| crystal | symmetry | system | method | remark | result | experimental value |
|---|---|---|---|---|---|---|
| SrHfCd4Sb4 | P2/m | - | MACE-MPA-0 (machine-learned potential) | doubtful: it relaxed to a cell whose proportions differ from the given one's by over 8% | elastic Debye temperature θ_D 141.6 K | - |
| calcium nitride chloride (Ca2NCl) | P-3m1 | - | DFT (PBEsol) | - | computed bandgap 2.18 eV | - |
| NbSSe | P63mc | ultrathin sheet, 4L | MS2 | doubtful | WF 5.97 eV | - |
| Bi2O2Se | I4/mmm | - | DFT (PBE) | - | V/N 19.1 Å³ per atom | volume 18.49 Å³/atom (diffraction) |